LiMnPO4·3H2O [P31c] by r2SCAN+U+rVV10 -> density 2.75 g/cm³, energy above competing phases 42 meV/atom
cesium calcium antimonide CsCaSb [P6₃/mmc, No. 194] by GGA-PBE -> net magnetic moment 0.00 μB/atom
thallium silver cadmium selenide TlAgCdSe₂ [P2₁/m, No. 11] by r2SCAN+rVV10 -> theoretical band gap 0.73 eV
LuCoSb [F-43m] by r²SCAN -> volume 20.4 Å³/atom
TiOF₂ [P6mm, No. 183] by r2SCAN+U -> density 2.72 g/cm³, energy above competing phases 89 meV/atom; vs observed: TiOF2 (cubic, Pm-3m): density = 3.09 g/cm³ (X-ray diffraction)
zirconium iridium silicide ZrIrSi [Pnma, No. 62], temperature: 1600 by PET-MAD, by classical dynamics at 300 K -> linear thermal expansion at 300 K in dynamics under a universal potential 8.4 10⁻⁶/K
α-MnSe [Fm-3m] by HSE -> volume 20.3 Å³/atom; vs observed: volume = 20.66 Å³/atom (diffraction)
RbRuBr6 [R-3m], gap: HSE06, wavelength: 589, thickness: 500 by r2SCAN+rVV10 with independent particles and HSE06's gap, where absorption reaches 1 per μm (remark: by direct transitions alone, 0.25 eV above the indirect gap) -> photon energy at which absorption reaches 1 per μm 1.04 eV
Zr₂SBr₂ [R3̄m, No. 166] by r2SCAN+D3 -> formation energy -1.58 eV/atom
KCu3As2 [R-3m] by HSE06+D3 -> theoretical band gap 0.00 eV
Rb2AgVS4 [Fddd] by HSE -> theoretical least direct gap 2.48 eV
KSCN [Cm, No. 8] by r²SCAN -> theoretical band gap 4.73 eV
Pb₄TlSbO₆ [Cmm2, No. 35] by r2SCAN+rVV10 -> bulk modulus 33 GPa
FeSiO3(OH) [Pm] by r²SCAN -> shear modulus 132 GPa, Young's modulus 324 GPa
potassium technetium oxide K₂TcO₄ [I4/mmm, No. 139] by r²SCAN -> net magnetic moment 0.00 μB/atom
K₂FeC₂O₆ [C2/m, No. 12] by r2SCAN+U -> formation energy -1.82 eV/atom
intermetallic SrPt₃Al₄ [P4/mmm, No. 123], spin-unpolarized by r²SCAN -> bulk modulus 110 GPa
NaLaAs2 [P21/m] by HSE -> formation energy -1.00 eV/atom
rock salt LaTe by r²SCAN -> lowest optical vibration at Γ 148 cm⁻¹, highest vibration at Γ, without the longitudinal shift 148 cm⁻¹
Fe₂Li₅Si₂O₉ [P1̄, No. 2] by r2SCAN+U -> theoretical least direct gap 1.37 eV
KAsF6 [R-3m] by r2SCAN0 -> theoretical least direct gap 9.75 eV, density 3.41 g/cm³, energy above competing phases -261 meV/atom
Ta₃AsSe₅ [Cm, No. 8] by optB86b-vdW -> formation energy -0.64 eV/atom
ZnCdAsBr₇ [P6₃mc, No. 186] by r2SCAN+D4 -> formation energy -0.69 eV/atom
LiDySe2 [R-3m] by r2SCAN+rVV10 -> formation energy -1.96 eV/atom